With DFT-LDA, we obtain for Ti₂HfCN₂ (No. 71) (remark: doubtful: it includes the strain energy of another functional's geometry) a formation energy per atom of -1.75 eV atom⁻¹. With r2SCAN meta-GGA, we obtain for the (101̄0) facet of niccolite (NiAs) (15.6 Å film) an average nearest-neighbor distance ⟨d_NN⟩ of 2.389 Å, a film thickness t from the outermost nuclear positions of 14.31 Å and a smallest interatomic separation of 2.349 Å. Calculations on the (11-20) surface of PbSnSSe (R3m) (8.5 Å film) with r2SCAN meta-GGA (remark: doubtful: it includes the strain energy of another functional's geometry) yield a specific surface energy of 0.21 J m-2. With r2SCAN meta-GGA, we obtain for the (11-20) surface of CdSnAs2 (R-3m) (8.0 Å film) an E_vac − E_F of 4.79 eV. With DFT (PBEsol), we obtain for the (001) facet of B20 MnSi (No. 198) (6.7 Å film) a N(E) within ~0.2 eV of E_F of 0.602 states/eV per atom, a spin polarization around the Fermi energy of -37.99 % and a maximum atom-resolved spin moment of 2.699 μB. With PET-OMAD-S (machine-learned potential), we obtain for wurtzite AlN a volume of 10.5 Å3/atom. When it is measured, the volume is 10.43 Å³/atom (diffraction). With DFT (PBE), we obtain for the (11-20) surface of Na3Ag2Cl5 (R-3m) (4.0 Å film) an average nearest-neighbor distance ⟨d_NN⟩ of 2.615 Å, a film thickness t from the outermost nuclear positions of 2.373 Å and a smallest interatomic separation of 2.576 Å. Calculations on the (100) surface of ZrTiO4 (Pmma) (3.9 Å film) with r2SCAN meta-GGA yield an electron affinity (EA) of 4.11 eV. Calculations on CsRbTiF6 (P3m1) with DFT (PBEsol) yield a compression modulus of 23 GPa. With SCAN, we obtain for SnBi₂S₃ (No. 71) (remark: doubtful: it includes the strain energy of another functional's geometry) a formation energy per atom of -0.14 eV atom⁻¹. Calculations on the (110) facet of TaVC₂ (No. 123) (4.4 Å film) with DFT (PBE) yield a N(E) within ~0.2 eV of E_F of 0.493 states/eV per atom. Calculations on Ti substituting for In in InGa2AlAs4 (P-4m2) (1 in 4) with DFT (PBEsol) yield a M_tot per cell of 0.939 μB and a maximum atom-resolved spin moment of 0.652 μB. With DFT (PBEsol), we obtain for Li3SbS3 (R-3) a lattice parameter a of 7.034 Å, a c lattice constant of 19.14 Å, a crystallographic density D_x of 2.900 g/cm3, an average nearest-neighbor distance ⟨d_NN⟩ of 2.466 Å and a S–neighbour distance averaged over the 5 closest atoms of 2.484 Å. With SevenNet-0 (machine-learned potential), we obtain for a neutral nitrogen monovacancy in NbMoN₂ (No. 187) (48-atom cell, from the pure elements) a ΔE_f of -0.47 eV. With DFT-LDA, we obtain for Ta substituting for W in WMoSe2S2 (P-6m2) (1 in 4) (remark: doubtful: it includes the strain energy of another functional's geometry) a substitution energy E_sub of -0.88 eV. With SevenNet-0 (machine-learned potential), we obtain for InAlS3 (R3c) a formation energy per atom of -0.74 eV atom⁻¹.